{"formula": "orthorhombic copper germanium selenide", "sg": "No. 44", "case": "under uniaxial strain of +1.5% in the [010] direction", "xc": "DFT-PBEsol", "cell volume per atom [Å³ per atom]": 21, "measured": "unstrained Cu2GeSe3 (Cc): volume = 21.48 Å³/atom (293 K, diffraction)"}
{"formula": "TiCu7", "sg": "No. 225", "xc": "optB86b-vdW", "remark": "doubtful: it includes the strain energy of another functional's geometry", "formation energy from the elements [eV/atom]": 0.1}
{"formula": "ordered Ge0.875Sn0.125", "sg": "No. 215", "xc": "DFT-PBEsol", "bulk modulus B0 [GPa]": 63}
{"formula": "MoPt2-type VPt2", "xc": "PET-OMat-S (machine-learned potential)", "cell volume per atom [Å³ per atom]": 15, "measured": "volume = 14.39 Å³/atom (diffraction)"}